Formula & Space group & Case & measured & Method & Volume [Å3/atom] \\
\hline
post-perovskite magnesium metagermanate & - & under biaxial strain of +2% in the (010) plane & unstrained MgGeO3 (C2/c): volume = 10.88 Å³/atom (293 K, diffraction) & PET-MAD-S 1.6+D3(BJ) (machine-learned potential) & 9.3 \\
Li3POSe3 & Cm & - & - & PBEsol & 19.0 \\
Al₂In₃P₃Sb₂ & Imm2 & - & - & HSE06 & 26.6 \\
AgCu₃Ti₂ & P-6m2 & - & - & HSE06 & 14.2 \\
NiPtCoW & P-1 & - & - & HSE06 & 12.7 \\
SnPdY₂ & Amm2 & - & - & SCAN & 24.8 \\
NbLa₂AsO₈ & I-4m2 & under biaxial strain of +2% in the (100) plane & - & BEEF-vdW & 16.7 \\
Cr3WSb8 & P422 & -1.2% biaxial strain in the (110) plane & - & HSE06 & 21.6 \\